First-principles data

We ran MACE-MPA-0 (machine-learned potential) on SiGe3O8 (Immm) (+3% biaxial strain in the (001) plane, other dimensions held) and found that its E(ε) − E(0) is 32.17 meV atom⁻¹ and its mean in-plane stress σ_∥ (positive = tensile) is 17.25 GPa.

We ran DFT-PBEsol on YSc2GaN4 (R-3m) and found that its cell volume per atom is 11 Å3/atom.

When GeBiSbTe4 (I-4m2) (in the unit cell of SnBiSbTe4) is calculated with DFT-r2SCAN, the mean distance to the closest neighbouring atom is 3.074 angstrom and the avg. NN distance at the Ge site (6 neighbors) is 3.098 angstrom.

We ran DFT-PBEsol on KSrCO3F (P-6m2) (uniaxial [0001] strain of +4.5%, laterally clamped) and found that its static k value is 14.

When FeTaO4 (P2/c) is calculated with LDA+U, the largest atomic spin magnetic moment is 4.139 μ_B. In experiments on FeTaO4 (P42/mnm), the ordered moment is 2.96 μB (for Fe, 77 K).

When Cu3TaAs2I2 (Cm) is calculated with DFT-PBEsol, the crystallographic density D_x is 6.770 g/cm^3, the mean distance to the closest neighbouring atom is 2.447 angstrom, the lattice parameter a is 13.98 angstrom, the unit cell dimension b is 8.167 angstrom, the lattice constant c is 8.079 angstrom and the conventional unit-cell parameter β is 124.4 deg.

When La2BiAlO6 (C2/m) is calculated with DFT-PBEsol, the electron band mass is 1.19 m₀.

When Na2Se (P63/mmc) is calculated with DFT-PBEsol, the cell volume per atom is 23 Å3/atom. In experiments on Na2Se (Fm-3m), the volume is 26.31 Å³/atom (diffraction).

We ran DFT (LDA) on MoIrCuAl6 (I4mm) and found that its mean density of states in a window of roughly ±0.2 eV centred on E_F is 0.407 states/eV per atom.

We ran DFT (LDA) on SrHfZn2 (P4/mmm) (+2% uniaxial strain along [001]) and found that its calculated band gap is 0.0 eV.

We ran DFT-PBEsol on ZnSiN2 (R3m) (-2.4% biaxial strain in the (0001) plane) (remark: without LO-TO splitting) and found that its highest optical phonon frequency at Γ is 1029 1/cm.

We ran PET-OMat-S (machine-learned potential) on HfVMn (Imma) (under uniaxial strain of +2% in the [001] direction) and found that its E(ε) − E(0) is 2.005 meV atom⁻¹ and its axial stress under uniaxial loading (tensile positive) is 2.148 GPa.

We ran DFT-PBEsol on W3VS7Se (P3m1) and found that its mean density of states in a window of roughly ±0.4 eV centred on E_F is 0.169 states/eV per atom, its spin polarisation of the electronic states near the Fermi level is -17.39 % and its largest atomic spin magnetic moment is 0.791 μ_B.

When WRu (P4/mmm) is calculated with LDA+SOC (remark: doubtful: it includes the strain energy of another functional's geometry), the relative energy E_rel (reference: R-3m ordering) is -85.29 meV atom⁻¹.

We ran GFN1-xTB (tight binding) on B2NAs (Pmm2) (remark: doubtful: it relaxed to a cell whose proportions differ from the given one's by over 8%) and found that its cell volume per atom is 12 Å3/atom.

We ran DFT-PBEsol on Pb4C3Ge (P-4m2) (-3% (001) biaxial strain) and found that its mean in-plane stress σ_∥ (positive = tensile) is -1.271 GPa.

When V3Ge (P6_3/mmc) is calculated with DFT-PBEsol, the magnetic moment is 0.0 μB/atom.

When cubic AlN (F-43m) is calculated with GW (G0W0@LDA), the calculated band gap is 4.9 eV. In the lab, it shows a band gap of 5.34 eV (zinc blende, indirect).

When SnPbBr4 (P2/m) is calculated with DFT (LDA), the electron band mass is 0.37 m₀.

When CdZnSSe (P3m1) (+1.5% biaxial strain in the (11-20) plane) is calculated with DFT-r2SCAN, the cell volume per atom is 24 Å3/atom.

We ran EAM (force field) on CoPt2Ni (Pmm2) and found that its cell volume per atom is 13 Å3/atom.

When 4H-ZnS (+3% (0001) biaxial strain) is calculated with DFT-r2SCAN, the lattice parameter a is 3.922 angstrom, the lattice constant c is 12.24 angstrom, the crystallographic density D_x is 3.969 g/cm^3, the mean distance to the closest neighbouring atom is 2.344 angstrom, the min. Zn–1NN distance is 2.342 angstrom and the distance from Zn to its farthest first-shell neighbor is 2.376 angstrom. Measurements on unstrained ZnS (4H, P63mc) find a = 3.82, c = 12.48 Å. Measurements on unstrained ZnS (wurtzite, P63mc) find a density of 4 g/cm³ (specific gravity).

When ZrSnSi2O8 (Pm) is calculated with DFT-PBEsol, the crystallographic density D_x is 5.392 g/cm^3, the mean distance to the closest neighbouring atom is 1.864 angstrom, the lattice parameter a is 4.455 angstrom, the unit cell dimension b is 2.974 angstrom, the lattice constant c is 9.159 angstrom and the conventional unit-cell parameter β is 90.01 deg.

We ran DFT-PBEsol on ScCu2InO4 (C2/m) (under uniaxial strain of +1.5% in the [001] direction) and found that its cell volume per atom is 13 Å3/atom.